Simulation summary

[DFT (PBE)] Ca₂TiGeN₄ (I4̄, tetragonal), biaxially strained by -3% in the (001) plane (remark: doubtful): directionally averaged hole effective mass (harmonic mean) = 2.027 m_0
[CHGNet 0.3.0 (machine-learned potential)] Be-Cu-Al compound Be₄CuAl (F4̄3m, cubic), biaxially strained by -3% in the (110) plane: E_strained − E_unstrained = 9.415 meV atom⁻¹, mean in-plane normal stress in the tension-positive convention = -4.956 GPa
[DFT (PBEsol)] bismuth antimonate (BiSbO₄) (P4̄m2, tetragonal), at 5 GPa: average volume per atom = 12.3 A^3/atom [experiment: BiSbO4 (C2/c) at ambient pressure: volume 12.86 Å³/atom (293 K, diffraction)]
[PBE+D3] zinc-blende boron monophosphide: E_f = -0.46 eV per atom [experiment: formation enthalpy -0.629 eV/atom (cubic, 295 K, from violet phosphorus)]
[CHGNet 0.3.0 (machine-learned potential)] Ga₃PAs₂ (I4̄m2, tetragonal) (remark: without LO-TO splitting): top zone-centre optical mode = 226 cm-1
[DFT (PBE)] FeTaP2Cl2 (P-6m2): calculated energy gap = 0.00 eV
[DFT (PBE)] ZrOSe (P4/nmm): elastic stiffness constant C33 = 195.3 GPa, elastic stiffness constant C44 = 86.28 GPa, Hill-averaged Poisson ratio = 0.273, longitudinal sound velocity vl (polycrystalline) = 6.032 km s⁻¹, shear sound speed (polycrystalline) = 3.373 km s⁻¹, Debye temperature ΘD from the average sound velocity = 450.6 K
[revPBE] Zr-Ag-Ga compound Zr₆AgGa₂ (P6̄2m, hexagonal) (remark: doubtful: it includes the strain energy of another functional's geometry): E_f = -0.25 eV per atom
[GFN1-xTB (tight binding)] CoNiSi4 (R-3m), +3% biaxial strain in the (10-10) plane, other dimensions held: E_strained − E_unstrained = 19.73 meV atom⁻¹, mean in-plane normal stress in the tension-positive convention = 6.572 GPa
[MACE-MPA-0+D3(BJ) (machine-learned potential)] SnGe₂SiO₈ (Cmm2, orthorhombic): Hill shear modulus = 133.0 GPa, Young's modulus (Voigt–Reuss–Hill average) = 333.5 GPa
[r2SCAN meta-GGA] tantalum silicide TaSi (Cmmm, orthorhombic): density of states within about 0.2 eV of the Fermi energy = 0.390 states/eV per atom
[GFN1-xTB (tight binding)] B3P2As (I-4m2): directionally averaged hole effective mass (harmonic mean) = 0.222 m_0
[DFT (PBEsol)] InB₃N₂P₂ (P3m1, trigonal): E_f = -0.09 eV per atom
[DFT (PBE)] tantalum niobium oxide TaNbO₅ (P2₁/m, monoclinic): directionally averaged hole effective mass (harmonic mean) = 2.083 m_0
[DFT (PBEsol)] tantalum gallium silicide TaGaSi (P3₂12, trigonal): calculated density = 10.12 g/cm^3, mean NN distance = 2.632 Å, length of lattice vector a = 4.863 Å, c lattice constant = 6.698 Å, average distance from the Ga site to its 10 nearest neighbors = 2.743 Å
[r2SCAN meta-GGA] potassium metatantalate (KTaO₃) (Pm3̄m, cubic): average volume per atom = 12.7 A^3/atom [experiment: volume 12.69 Å³/atom (298 K, diffraction)]